First-principles data

At the DFT-PBEsol level, CaAuAl [P-62m] shows an electronic DOS in a window of about ±0.2 eV centered on the Fermi energy of 0.580 states/eV per atom, a Voigt–Reuss–Hill shear modulus of 34.94 GPa, a VRH Young's modulus of 90.43 GPa, an elastic stiffness constant C11 of 110.8 GPa, an elastic stiffness constant C12 of 50.54 GPa and an elastic stiffness constant C13 of 52.89 GPa. Experimentally, unstrained CuO (C2/c) has a volume of 10.13 Å³/atom (diffraction). According to DFT (LDA), CuO [P42/mmc] (+2.4% uniaxial strain along [001]) has a volume per atom of 10.3 Å³/atom. At the DFT-r2SCAN level, PdIr2Si2 [P4/mbm] shows a ΔHf of -0.57 eV atom⁻¹. At the DFT (LDA) level, ZnRuBa2O6 [Fm-3m] (+2% uniaxial strain along [111], other dimensions held) (remark: not the ground state) shows a calculated band-gap energy of 0.00 eV. At the SevenNet-0+D3(BJ) (machine-learned potential) level, Cd2Cs2SSe2 [C2/m] (+2% biaxial strain in the (100) plane) shows a lowest optical-branch frequency at the BZ center (negative for an imaginary mode) of 33.49 cm⁻¹. According to DFT-r2SCAN, GaZnPd4P [P4/mmm] has a D_calc of 9.523 g/cm³, a mean nearest-neighbour distance of 2.526 Å, a lattice constant a of 4.027 Å, a lattice constant c of 6.362 Å and an avg. NN distance at the Zn site (12 neighbors) of 2.730 Å. According to DFT-r2SCAN, In3Se2SF3 [R32] has a D_calc of 5.910 g/cm³, a mean nearest-neighbour distance of 2.376 Å, a lattice constant a of 6.671 Å, a lattice constant c of 12.94 Å and an avg. NN distance at the In site (3 neighbors) of 2.330 Å. According to DFT-HSE06, RhLaSiN [P4/nmm] has a calculated band-gap energy of 0.00 eV. According to r2SCANh, Al2AsSb [P-4m2] (-1.2% biaxial strain in the (001) plane) has a calculated direct gap Eg,dir of 1.516 eV, a ΔE vs. the undeformed cell of 2.598 meV atom⁻¹ and a ⟨σ∥⟩ (tension positive) of -1.315 GPa. At the BLYP level, Ag3Rh3Mo2 [Amm2] shows an electronic DOS in a window of about ±0.2 eV centered on the Fermi energy of 0.963 states/eV per atom. At the TM level, In4Co [I4/mmm] (remark: doubtful: it includes the strain energy of another functional's geometry) shows a ΔHf of 0.11 eV atom⁻¹. According to PET-OMAD-S+D3(BJ) (machine-learned potential), HfZr2S2Se4 [P3m1] (-1.5% biaxial strain in the (0001) plane) has a lowest optical-branch frequency at the BZ center (negative for an imaginary mode) of 31.54 cm⁻¹.